Simulation summary

[GGA-PBEsol] AlGaV₂Se₈ (space group C2): crystal density = 4.568 g/cm3, avg. NN distance rNN = 2.300 Å, a-axis lattice constant = 7.709 Å, b-axis length = 10.15 Å, unit cell dimension c = 7.711 Å, β angle of the conventional unit cell = 90.02 deg
[GGA-PBEsol] ordered Si₀.₁₂₅Ge₀.₈₇₅ (space group P-43m): crystal density = 4.967 g/cm3, avg. NN distance rNN = 2.428 Å, a-axis lattice constant = 5.640 Å, avg. distance from Si to its 4 NNs = 2.413 Å, avg. distance from Ge to its 4 NNs = 2.446 Å
[GGA-PBEsol] Zn₂HfGeO₆ (space group R3): crystal density = 7.572 g/cm3, avg. NN distance rNN = 1.936 Å, a-axis lattice constant = 5.138 Å, unit cell dimension c = 13.75 Å, avg. distance from Hf to its 6 NNs = 2.074 Å, avg. distance from Ge to its 6 NNs = 1.911 Å
[GGA-PBE] Ba₆HfTiO₁₀ (space group I-42m): crystal density = 5.916 g/cm3, avg. NN distance rNN = 2.269 Å, a-axis lattice constant = 7.449 Å, unit cell dimension c = 12.24 Å, avg. distance from Ti to its 4 NNs = 1.835 Å, avg. distance from Hf to its 4 NNs = 1.942 Å
[r2SCAN meta-GGA] Ba₂Sr₂HfZr₃O₁₂ (space group P-1): crystal density = 6.338 g/cm3, avg. NN distance rNN = 2.213 Å, a-axis lattice constant = 5.878 Å, b-axis length = 5.881 Å, unit cell dimension c = 8.292 Å, avg. distance from Hf to its 6 NNs = 2.080 Å
[rVV10] SnGeSeS (space group Pm): crystal density = 4.912 g/cm3, avg. NN distance rNN = 2.623 Å, a-axis lattice constant = 4.547 Å, b-axis length = 3.990 Å, unit cell dimension c = 11.27 Å, β angle of the conventional unit cell = 90.42 deg
[GGA-PBEsol] ordered K₀.₅Li₀.₅ (space group Pm-3m): crystal density = 0.864 g/cm3, avg. NN distance rNN = 3.859 Å, avg. distance from K to its 8 NNs = 3.859 Å, avg. distance from Li to its 8 NNs = 3.859 Å
[r2SCAN meta-GGA] spinel Y₂CdSe₄ (space group Fd-3m): crystal density = 4.983 g/cm3, avg. NN distance rNN = 2.726 Å, a-axis lattice constant = 11.73 Å, avg. distance from Cd to its 4 NNs = 2.673 Å [lab value: a = 11.65 Å (spinel)]
[GGA-PBEsol] Mg₃Zn₂HgO₆ (space group C2): crystal density = 5.489 g/cm3, avg. NN distance rNN = 1.992 Å, a-axis lattice constant = 10.26 Å, b-axis length = 4.700 Å, unit cell dimension c = 6.555 Å, β angle of the conventional unit cell = 106.8 deg
[GGA-PBE] Ta₃Nb₃P₄N₂ (space group C2): crystal density = 9.382 g/cm3, avg. NN distance rNN = 2.410 Å, a-axis lattice constant = 4.543 Å, b-axis length = 11.18 Å, unit cell dimension c = 7.153 Å, β angle of the conventional unit cell = 108.5 deg
[GGA-PBE] ordered TaAs₀.₇₅P₀.₂₅ (space group C2): crystal density = 11.83 g/cm3, avg. NN distance rNN = 2.584 Å, a-axis lattice constant = 4.857 Å, b-axis length = 11.66 Å, unit cell dimension c = 4.856 Å, β angle of the conventional unit cell = 90.25 deg
[GGA-PBE] MgCd₅O₆ (space group Cm): crystal density = 5.905 g/cm3, avg. NN distance rNN = 2.141 Å, a-axis lattice constant = 13.04 Å, b-axis length = 3.578 Å, unit cell dimension c = 8.473 Å, β angle of the conventional unit cell = 103.9 deg
[r2SCAN meta-GGA] Sr₂ZrTiO₆ (space group P4/mmm): crystal density = 5.190 g/cm3, avg. NN distance rNN = 2.151 Å, a-axis lattice constant = 5.688 Å, unit cell dimension c = 4.058 Å, avg. distance from Sr to its 12 NNs = 2.853 Å
[GGA-PBE] Sn₂GeC₂Si₇ (space group Cm): crystal density = 3.800 g/cm3, avg. NN distance rNN = 2.145 Å, a-axis lattice constant = 12.70 Å, b-axis length = 3.743 Å, unit cell dimension c = 10.80 Å, β angle of the conventional unit cell = 115.4 deg
[GGA-PBEsol] TlInHfZrO₆ (space group Cm): crystal density = 5.778 g/cm3, avg. NN distance rNN = 2.029 Å, a-axis lattice constant = 9.034 Å, b-axis length = 6.085 Å, unit cell dimension c = 7.160 Å, β angle of the conventional unit cell = 90.35 deg
[GGA-PBE] InSn₄ (space group Ccce): crystal density = 6.744 g/cm3, avg. NN distance rNN = 3.025 Å, a-axis lattice constant = 6.624 Å, b-axis length = 12.56 Å, unit cell dimension c = 6.979 Å, avg. distance from In to its 8 NNs = 3.171 Å
[PBE+D3(BJ)] PtRhTe₄ (space group C2/m): crystal density = 9.432 g/cm3, avg. NN distance rNN = 2.651 Å, a-axis lattice constant = 12.39 Å, b-axis length = 3.995 Å, unit cell dimension c = 6.933 Å, β angle of the conventional unit cell = 124.0 deg
[GGA-PBE] CsPbBrCl₂ perovskite (space group P4/mmm): crystal density = 4.130 g/cm3, avg. NN distance rNN = 3.129 Å, a-axis lattice constant = 5.724 Å, unit cell dimension c = 6.024 Å, avg. distance from Br to its 2 NNs = 3.012 Å, avg. distance from Cl to its 2 NNs = 2.862 Å
[r2SCAN meta-GGA] Cs₄SnGeI₁₂ (space group R-3m): crystal density = 4.595 g/cm3, avg. NN distance rNN = 3.119 Å, a-axis lattice constant = 8.319 Å, unit cell dimension c = 40.63 Å, mean nearest-neighbour (NN) separation for iodine = 2.828 Å
[r2SCAN meta-GGA] Th₃Sc (space group Pm-3m): crystal density = 10.02 g/cm3, avg. NN distance rNN = 3.515 Å, a-axis lattice constant = 4.971 Å, avg. distance from Th to its 12 NNs = 3.515 Å, avg. distance from Sc to its 12 NNs = 3.515 Å
[GGA-PBEsol] InGaSbP (space group Cm): crystal density = 5.247 g/cm3, avg. NN distance rNN = 2.485 Å, a-axis lattice constant = 7.297 Å, b-axis length = 12.64 Å, unit cell dimension c = 6.944 Å, β angle of the conventional unit cell = 90.01 deg
[DFT-LDA] TiNbCN (space group I-4m2): crystal density = 6.877 g/cm3, avg. NN distance rNN = 2.128 Å, a-axis lattice constant = 4.317 Å, unit cell dimension c = 8.645 Å, avg. distance from N to its 6 NNs = 2.174 Å, avg. distance from C to its 6 NNs = 2.145 Å
[GGA-PBEsol] Cu₃Al₂InO₆ (space group C2/m): crystal density = 5.701 g/cm3, avg. NN distance rNN = 1.881 Å, a-axis lattice constant = 5.193 Å, b-axis length = 9.004 Å, unit cell dimension c = 5.935 Å, β angle of the conventional unit cell = 107.0 deg
[DFT-LDA] Pb₂Ge₂SeS₂Te₃ (space group Cm): crystal density = 6.933 g/cm3, avg. NN distance rNN = 2.601 Å, a-axis lattice constant = 20.72 Å, b-axis length = 3.534 Å, unit cell dimension c = 7.180 Å, β angle of the conventional unit cell = 98.49 deg
[GGA-PBEsol] Cd₂SO (space group P4/mmm): crystal density = 6.902 g/cm3, avg. NN distance rNN = 2.501 Å, avg. distance from O to its 6 NNs = 2.541 Å, avg. distance from S to its 6 NNs = 2.541 Å
[GGA-PBE] InAlO₃ (space group Cm): crystal density = 5.439 g/cm3, avg. NN distance rNN = 1.912 Å, a-axis lattice constant = 12.30 Å, b-axis length = 3.179 Å, unit cell dimension c = 5.968 Å, β angle of the conventional unit cell = 96.87 deg
[GGA-PBE] Sc₂GeSiO₇ (space group Cm): crystal density = 3.716 g/cm3, avg. NN distance rNN = 1.764 Å, a-axis lattice constant = 6.563 Å, b-axis length = 8.690 Å, unit cell dimension c = 4.862 Å, β angle of the conventional unit cell = 102.8 deg
[r²SCAN+D3(BJ)] TeSe₁₁ (space group C2): crystal density = 4.983 g/cm3, avg. NN distance rNN = 2.403 Å, a-axis lattice constant = 15.06 Å, b-axis length = 8.657 Å, unit cell dimension c = 5.093 Å, β angle of the conventional unit cell = 90.13 deg
[PBE+D3(BJ)] WMoSe₃S (space group P3m1): crystal density = 7.934 g/cm3, avg. NN distance rNN = 2.491 Å, a-axis lattice constant = 3.247 Å, unit cell dimension c = 12.58 Å, avg. distance from Se to its 3 NNs = 2.530 Å, avg. distance from S to its 3 NNs = 2.412 Å
[r2SCAN meta-GGA] La₉Pd₄Pt₂ (space group P1): crystal density = 8.146 g/cm3, avg. NN distance rNN = 3.000 Å, a-axis lattice constant = 7.818 Å, b-axis length = 7.843 Å, unit cell dimension c = 7.870 Å, avg. distance from Pt to its 9 NNs = 3.138 Å
[r2SCAN meta-GGA] ilmenite-type calcium stannate: crystal density = 5.098 g/cm3, avg. NN distance rNN = 2.107 Å, a-axis lattice constant = 5.516 Å, unit cell dimension c = 15.34 Å, avg. distance from Sn to its 6 NNs = 2.093 Å [lab value: a = 5.487, c = 15.287 Å (diffraction); CaSnO3 (perovskite type, Pnma): density 5.572 g/cm³ (X-ray cell volume)]
[GGA-PBE] ordered Mg₀.₇₅Zn₀.₂₅Te (space group P-43m): crystal density = 4.055 g/cm3, avg. NN distance rNN = 2.744 Å, a-axis lattice constant = 6.428 Å, avg. distance from Zn to its 4 NNs = 2.704 Å, avg. distance from Mg to its 4 NNs = 2.811 Å